Simulation summary

We ran r2SCAN+U on tetragonal Sr2Cr2O5N in P4/mmm and found that its volume per atom is 11.2 A^3/atom.
When orthorhombic Ac2(CN2)NCl in Cmmm is calculated with r2SCAN, the volume per atom is 20.1 A^3/atom.
We ran r2SCAN+rVV10 on C9H11NOS in P-1 and found that its volume per atom is 9.3 A^3/atom. Experimentally, it has a volume of 10.15 Å³/atom (296 K, diffraction).
When cubic NaTaO3 in Pm-3m is calculated with r2SCAN, the volume per atom is 12.3 A^3/atom. Experiment gives it a volume of 12.15 Å³/atom (diffraction).
We ran r2SCAN+rVV10 on rhombohedral CsTl2PBr6 in R3m and found that its volume per atom is 37.4 A^3/atom.
We ran r2SCAN on monoclinic Yb2Zn3Ge3 in C2/m and found that its volume per atom is 19.2 A^3/atom.
When PbMn2I8 in C2/m is calculated with r2SCAN+U+rVV10, the volume per atom is 44.7 A^3/atom.
When cubic Pd3In in Pm-3m is calculated with r2SCAN, the volume per atom is 16.0 A^3/atom.
When hexagonal KCdBO3 in P63/mmc is calculated with r2SCAN, the volume per atom is 13.0 A^3/atom.
We ran r2SCAN on orthorhombic Y2Pd2Sn in Immm and found that its volume per atom is 22.0 A^3/atom.
When trigonal Ba3BiTe2O9 in P-3m1 is calculated with r2SCAN, the volume per atom is 16.2 A^3/atom.
We ran r2SCAN on orthorhombic SrY3In2 in Pmc21 and found that its volume per atom is 30.1 A^3/atom.